DFT results

SnO2 in Fd-3m by HSE06@PBE => calculated smallest direct gap 3.508 eV [measured: SnO2 (P42/mnm): band gap 3.6 eV (bulk)]
Ga8TeSe7 in P3m1, +0.5% uniaxial strain along [11-20] by vdW-DF-C09 => calculated smallest direct gap 0.492 eV
Mg2SnGeO6 in R3 by revPBE+D3 => calculated smallest direct gap 3.171 eV
KBaH3 in Pm-3m, no. 221 by PBE0@PBE => calculated smallest direct gap 3.544 eV
ordered Ge0.25Si0.75O2 in C2/m, no. 12 by HSE06 => calculated smallest direct gap 5.573 eV
Au2ClI in P4mm by r²SCAN+D4 (remark: doubtful: the gap is so narrow that the bands may be crossed or inverted) => calculated smallest direct gap 0.141 eV
Y2CdSe4 in Fd-3m, no. 227, 1.5 GPa by HSE06@PBE => calculated smallest direct gap 1.407 eV
cubic CsLiMoO4 by PBE0@PBE => calculated smallest direct gap 6.846 eV [measured: optical gap 4.2 eV (single crystal, optical absorption edge)]
Sn2Si5Ge7 in Imm2, Imm2 order with 48% unlike pairs by r2SCAN => calculated smallest direct gap 0.549 eV
Zn2SnGeO6 in R3, +1.5% biaxial strain in the (10-10) plane, other dimensions held by PBE => calculated smallest direct gap 1.097 eV
BaTiO3 in Amm2, +1.5% biaxial strain in the (001) plane by LDA => calculated smallest direct gap 2.822 eV [measured: unstrained BaTiO3 (tetragonal, P4mm): smallest direct gap 3.05 eV (single crystal, 298 K, from k^2 extrapolation, optical absorption edge)]
ordered Mg0.4Zn0.6O in R3m, no. 160 by PBEsol => calculated smallest direct gap 1.194 eV [measured: Mg0.4Zn0.6O (alloy, wurtzite, P63mc): optical gap 4.35 eV (film, 298 K, direct-gap plot, excitonic edge, barrier layer, optical transmittance)]
Cu4TiS4 in I-42m, -1.5% biaxial strain in the (001) plane by PBE => calculated smallest direct gap 1.764 eV
h-BN in P63/mmc, no. 194 by optB88-vdW => calculated smallest direct gap 3.403 eV [measured: BN (hexagonal (h-BN), P63/mmc): smallest direct gap 6.45 eV (film, doped, 300 K, photocurrent excitation spectroscopy)]
Sr2HfSnO6 in P4/mmm, at 1.5 GPa by PBE => calculated smallest direct gap 2.901 eV
MgBi2TiO6 in R-3, no. 148, under biaxial strain of +1.5% in the (0001) plane, other dimensions fixed by HSE06 => calculated smallest direct gap 3.761 eV